First-principles data

With PBEsol, we obtain for Sc2Se3 [Fddd] a theoretical direct band gap of 0.410 eV. As measured, Sc2Se3 (Fddd) has a band gap of 2.13 eV. With PBEsol, we obtain for Sc3GaN4 [C2/m] a theoretical direct band gap of 1.250 eV. With HSE06, we obtain for the (100) face of RbAuSe [Cmcm] (10.1 Å thick film) a theoretical direct band gap of 2.502 eV. With HSE06, we obtain for the (100) surface of Li2WO4-IV [C2/c] (9.8 Å film) a theoretical direct band gap of 5.343 eV. With LDA, we obtain for the (11-20) surface of Hg2Zn3Se2Te3 [R3m] (6.5 Å film) a theoretical direct band gap of 1.124 eV. With r²SCAN, we obtain for the (010) surface of CaMg5Se6 [C2/m] (17.6 Å film) a theoretical direct band gap of 1.580 eV. With r²SCAN, we obtain for the (001) face of SrSeO$_{4}$ [I4$_{1}$/a] (6.1 Å thick film) a theoretical direct band gap of 4.522 eV. Calculations on the (100) face of AgGa$_{2}$AsSe$_{2}$ [I-4m2] (8.0 Å thick film) with HSE06 yield a theoretical direct band gap of 0.410 eV. With PBEsol, we obtain for YAlO$_{3}$ [Pmc2$_{1}$] a theoretical direct band gap of 4.422 eV. With HISS, we obtain for the (001) face of KAuI$_{4}$ [P2$_{1}$/c] (6.8 Å thick film) a theoretical direct band gap of 1.827 eV. With N12-SX, we obtain for a (10-10)-cut slab of CaAuSb (about 8 Å thick, with silver in place of the outermost gold) a theoretical direct band gap of 0.467 eV. Calculations on the (100) face of LiSrBi [P4/nmm] (9.6 Å thick film) with PBEsol+D3 yield a theoretical direct band gap of 0.311 eV. With HSE06, we obtain for the (100) face of ScGeTaO$_{6}$ [P4$_{2}$nm] (7.0 Å thick film) a theoretical direct band gap of 4.491 eV. Calculations on a (001)-cut slab of LaBiO$_{4}$ (about 10 Å thick, orientation given in the ordered crystal's axes, with selenium in place of the outermost oxygen) with HSE06 yield a theoretical direct band gap of 0.942 eV. With HSE06, we obtain for a two-dimensional (2D) nanosheet of ordered WSe$_{0.5}$Te$_{1.5}$ [Pmc2$_{1}$] (3 ML) a theoretical direct band gap of 1.051 eV. With HISS+SOC, we obtain for BaGaGeH [P3m1] a theoretical direct band gap of 1.009 eV. With r²SCAN, we obtain for the (100) face of CdSn$_{4}$Te$_{5}$ [I4/mmm] (8.8 Å thick film) a theoretical direct band gap of 0.722 eV. Calculations on a two-dimensional (2D) nanosheet of 16H polytype of CdI$_{2}$ [P6$_{3}$mc] (2 ML) with HLE16 yield a theoretical direct band gap of 3.421 eV. Measurements on CdI2 (4-layer polytype, P-3m1) find a smallest direct gap of 3.6 eV (film, 150 nm, 295 K, optical absorption). With r²SCAN, we obtain for the (110) face of Ba$_{4}$SbBr$_{5}$ [C2/m] (19.0 Å thick film) a theoretical direct band gap of 1.800 eV. With HSE06+D3, we obtain for a sheet of ScSiTe3 [P-31m] (2 layers) a theoretical direct band gap of 1.700 eV. Calculations on the (010) face of BaI$_{4}$ [P-1] (15.7 Å thick film) with HSE12 yield a theoretical direct band gap of 2.566 eV. With HSEsol, we obtain for the (010) face of In$_{3}$AlN$_{3}$P [Cm] (10.7 Å thick film) a theoretical direct band gap of 1.028 eV. With r2SCAN+SOC, we obtain for the (11-20) face of KZnSb [P-6m2] (9.0 Å thick film) a theoretical direct band gap of 1.184 eV. Calculations on In5As4Sb [Imm2] with HISS+SOC yield a theoretical direct band gap of 0.266 eV. With PBEsol, we obtain for the (110) face of Cs$_{2}$RbScF$_{6}$ [Fm-3m] (13.2 Å thick film) a theoretical direct band gap of 5.680 eV. Calculations on AgVF6 [C2/m] with MS1 yield a theoretical direct band gap of 1.112 eV. With HISS, we obtain for the (010) face of LaYO$_{4}$ [Cm] (4.0 Å thick film) a theoretical direct band gap of 5.271 eV. With MS0, we obtain for the (100) face of CsHg$_{2}$GaSe$_{4}$ [I222] (13.3 Å thick film) a theoretical direct band gap of 2.212 eV. Calculations on a two-dimensional (2D) nanosheet of SrHI [P4/nmm] (1L) with HSE06+D3 yield a theoretical direct band gap of 5.127 eV. With HSE06, we obtain for the (11-20) surface of ZnSe [R3m] (8.0 Å film) a theoretical direct band gap of 3.021 eV. When bulk ZnSe (cubic, F-43m) is measured, the band gap is 2.8 eV. Calculations on the (100) face of ordered Si$_{0.5}$Ge$_{0.25}$Sn$_{0.25}$ [Fmm2] (H-terminated 12.1 Å slab) with HISS yield a theoretical direct band gap of 1.721 eV. With HSE06, we obtain for the (11-20) surface of YScCS [P63mc] (3.5 Å film) a theoretical direct band gap of 2.034 eV.